1T-PtSe2 (P-3m1), -0.75% biaxial strain in the (0001) plane by PBE+D3(BJ) => strain perpendicular to the (0001) plane 1.038 %
KBiHf₂O₆ (Pmm2), +3% [010] uniaxial strain by RPBE (remark: doubtful) => harmonic mean of the directional hole effective masses 1.786 mₑ
Fe₂CoPt (Pmm2) by DFT-PBE => maximum first-shell bond length around cobalt 2.983 angstrom
tetragonal PTO (P4mm), +1.6% [001] uniaxial strain by SCAN (remark: doubtful: it relaxed to a cell whose proportions differ from the given one's by over 8%) => lowest optical-branch frequency at the BZ center (negative for an imaginary mode) 96.58 cm⁻¹
trigonal cesium antimony chloride (P321), biaxially strained by -1.5% in the (11-20) plane by BLYP => harmonic mean of the directional hole effective masses 0.958 mₑ
cubic aluminum phosphide by DFT-PBE => mean electronic dielectric constant ε∞ 8.117, static refractive index n(0) averaged over directions 2.849, refractive index difference ne − no 0.000; vs measured: electronic permittivity = 7.56, refractive index = 3.1 (sphalerite, 298 K, far infrared, below TO phonon (static))
defect chalcopyrite cadmium gallium telluride, biaxially strained by +2% in the (100) plane by DFT-PBEsol => conduction-band effective mass 0.10 mₑ
CdHg₂ZnTe₄ (Pmm2), +2.4% [001] uniaxial strain by DFT-r2SCAN => E_strained − E_unstrained 1.662 meV per atom, uniaxial stress (tension positive) 0.677 GPa
Hg2MgSeTe2 (Imm2) by PET-OMat-S (machine-learned potential) => atomic volume 33.6 Å³/atom
indium monosulfide (P6₃/mmc), in the unit cell of InSe by LDA (VWN) (remark: doubtful: the gap is so narrow that the bands may be inverted) => harmonic mean of the directional hole effective masses 0.141 mₑ
K₂RuMoO₆ (P4/mmm) by DFT-PBE => formation energy from the elements -1.64 eV/atom
Hf₃Pt (P6₃/mmc) by DFT-r2SCAN => density of states N(E) averaged over approximately EF ± 0.2 eV 0.901 states/eV per atom
Si2CO6 (C2), at 10 GPa by DFT-PBEsol => calculated minimum direct band gap 6.822 eV
Sn₂OH₂ (C2/m), biaxially strained by -1.5% in the (010) plane by rev-vdW-DF2 => atomic volume 16.5 Å³/atom
rhombohedral lanthanum gallate (R-3c), -0.75% [0001] uniaxial strain by DFT-PBE => atomic volume 12.1 Å³/atom; vs measured: unstrained LaGaO3 (R-3c): volume = 11.91 Å³/atom (diffraction)
CuCoAl₂ (P4/mmm) by DFT-PBE => aggregate shear-wave velocity VS 3.436 km s⁻¹, elastic-constant Debye temperature TD 491.7 K
NaZn4Bi2 (R-3m), on the lattice of NaAg4Bi2 by DFT-PBEsol => average nearest-neighbor distance ⟨dNN⟩ 2.798 angstrom, mean first-shell distance ⟨R⟩ for the Zn site 2.976 angstrom
Hf2WTiO8 (Pm) by DFT-PBEsol => formation energy from the elements -3.02 eV/atom
V₂SbTe (P-6m2) by PET-OMat-S (machine-learned potential) (remark: not the ground state) => formation energy from the elements -0.12 eV/atom
Hf₃Nb₂Te₁₀ (P-3m1) by DFT-PBE => calculated energy gap 0.00 eV
cubic LAO (Pm-3m) by DFT (LDA) (remark: doubtful: it includes the strain energy of another functional's geometry) => formation energy from the elements -3.66 eV/atom; vs measured: LaAlO3 (perovskite, R-3c): formation enthalpy = -1801.6 kJ/mol (298 K)
layered hexagonal aluminum nitride, -1.2% [0001] uniaxial strain by DFT-PBE => atomic volume 9.9 Å³/atom; vs measured: unstrained AlN (P63mc): volume = 10.43 Å³/atom (diffraction)
silicon ditelluride (P-3m1), in the unit cell of VTe₂ by DFT (LDA) => total DOS at the Fermi energy 0.451 states/eV per atom, mean Fermi speed 7.770 10⁵ m/s
TaNbAsP (Imm2), -1% [100] uniaxial strain by PET-OMat-S (machine-learned potential) => atomic volume 16.8 Å³/atom